trigonal ordered Sn0.25Si1.75GeC (space group P3m1, #156) was studied in GGA-PBEsol, where its unit-cell edge length a equals 3.245 Å, its c lattice constant equals 26.75 Å, its density ρ equals 4.449 g/cc and its average nearest-neighbor distance ⟨dNN⟩ equals 2.103 Å. Within GGA-PBE, delafossite copper indium oxide (space group R-3m, #166) (biaxially strained by -2% in the (0001) plane) is found to have a unit-cell edge length a of 3.281 Å, a c lattice constant of 17.69 Å, a density ρ of 6.355 g/cc, an average nearest-neighbor distance ⟨dNN⟩ of 1.937 Å, a minimum first-shell coordination distance d_min of In of 2.188 Å and a maximum distance from In to its first-shell neighbors of 2.188 Å. In experiments on unstrained CuInO2 (3-layer polytype, R-3m), a = 3.29, c = 17.39 Å (powder). Within GGA-PBEsol, trigonal SrAlGeH (space group P3m1, #156) is found to have a unit-cell edge length a of 4.232 Å, a c lattice constant of 4.840 Å, a density ρ of 4.164 g/cc and an average nearest-neighbor distance ⟨dNN⟩ of 2.122 Å. Experiment gives it a = 4.242 Å (295 K, powder X-ray diffraction). Within GGA-PBEsol, orthorhombic ordered Ta0.5Nb0.5P (space group Imm2, #44) is found to have a unit-cell edge length a of 3.307 Å, a unit-cell parameter b of 3.320 Å, a c lattice constant of 11.30 Å, a density ρ of 8.991 g/cc and an average nearest-neighbor distance ⟨dNN⟩ of 2.514 Å. Within GGA-PBEsol, zincblende indium antimonide (space group F-43m, #216) is found to have a unit-cell edge length a of 6.520 Å, a density ρ of 5.671 g/cc and an average nearest-neighbor distance ⟨dNN⟩ of 2.823 Å. As measured, it has a = 6.479 Å (298 K) and a density of 5.789 g/cm³ (cubic, single crystal, 298 K). HfTiN (space group Pmn21) (+2.4% uniaxial strain along [010]) was studied in GGA-PBE, where its unit-cell edge length a equals 3.135 Å, its unit-cell parameter b equals 5.332 Å, its c lattice constant equals 5.044 Å, its density ρ equals 9.469 g/cc, its average nearest-neighbor distance ⟨dNN⟩ equals 2.143 Å and its minimum first-shell coordination distance d_min of Hf equals 2.229 Å. monoclinic CoPd3Ni2 intermetallic (space group C2/m, #12) (under uniaxial strain of -4.5% in the [001] direction) was studied in LDA, where its unit-cell edge length a equals 13.59 Å, its unit-cell parameter b equals 2.700 Å, its c lattice constant equals 4.213 Å, its density ρ equals 11.23 g/cc, its average nearest-neighbor distance ⟨dNN⟩ equals 2.500 Å and its minimum first-shell coordination distance d_min of Pd equals 2.499 Å. Within GGA-PBEsol, FeCo2Sn3 (space group Cmmm) (-1% uniaxial strain along [100]) is found to have a unit-cell edge length a of 5.200 Å, a unit-cell parameter b of 9.005 Å, a c lattice constant of 4.235 Å, a density ρ of 8.873 g/cc, an average nearest-neighbor distance ⟨dNN⟩ of 2.596 Å and a minimum first-shell coordination distance d_min of Fe of 2.598 Å.